rhombohedral PbSiCS (No. 160), P = 2 GPa; MACE-MPA-0 (machine-learned potential); V/N: 22.7 Å³ per atom
orthorhombic Zn5MgO6 (No. 21); GGA-PBEsol; V/N: 11.8 Å³ per atom
MnFePtNi (Pmmm), +2.4% uniaxial strain along [100]; GGA-PBE; V/N: 13.1 Å³ per atom
w-boron monoarsenide; GFN1-xTB (tight binding); V/N: 13.1 Å³ per atom; vs observed: BAs (F-43m): volume 13.63 Å³/atom (diffraction)
tetragonal Ti2CO2 (No. 119), P = 3 GPa; GGA-PBE; V/N: 12.6 Å³ per atom
rhombohedral GaAu3Ag3Sb (No. 160); GGA-PBEsol; V/N: 18.1 Å³ per atom
anti-Ruddlesden–Popper Ba4As2O; SevenNet-l3i5 (machine-learned potential); V/N: 34.0 Å³ per atom
Cs2MnSn3O9 (P63/mmc); PBE+U; V/N: 15.8 Å³ per atom
orthorhombic SnSi2Ge3 (No. 44), -2.4% (001) biaxial strain; GFN1-xTB (tight binding); V/N: 23.9 Å³ per atom
SiO2 (Fd-3m), +1% biaxial strain in the (111) plane; GGA-PBEsol; V/N: 17.3 Å³ per atom; vs observed: unstrained SiO2 (Fd-3m): volume 15.04 Å³/atom (diffraction)
tetragonal Al2InSb3 (No. 119); DFT-LDA; V/N: 30.3 Å³ per atom
cubic InCoMn (No. 216); GGA-PBEsol; V/N: 17.4 Å³ per atom
monoclinic PtWSe4 (No. 10), P = 1 GPa; rVV10; V/N: 22.1 Å³ per atom
cubic Al2NiNb (No. 225); MACE-MPA-0 (machine-learned potential); V/N: 14.1 Å³ per atom
BaAl2PbO6 (P4/mmm), at 1.5 GPa; GGA-PBEsol; V/N: 11.0 Å³ per atom
tetragonal Pd2CoCa2As4 (No. 139); GGA-PBE; V/N: 19.1 Å³ per atom
trigonal MoTiS3Se (No. 156); DFT-LDA; V/N: 17.9 Å³ per atom
moissanite-6H (carborundum); GGA-PBE; V/N: 10.5 Å³ per atom; vs observed: volume 10.36 Å³/atom (6-layer polytype, diffraction)
rhombohedral Sc2Se2Te (No. 160); DFT-LDA; V/N: 23.7 Å³ per atom
β-mercury(II) sulfide (No. 216); GGA-PBE; V/N: 27.1 Å³ per atom; vs observed: volume 25.05 Å³/atom (diffraction)
antiperovskite ZnNi3C; GGA-PBE; V/N: 10.7 Å³ per atom
hexagonal Al4AsPO3 (No. 187); GGA-PBE; V/N: 14.6 Å³ per atom
orthorhombic CoNaKF4 (No. 42); SevenNet-l3i5+D3(BJ) (machine-learned potential); V/N: 14.4 Å³ per atom
Ge7Si (Amm2); GGA-PBEsol; V/N: 22.4 Å³ per atom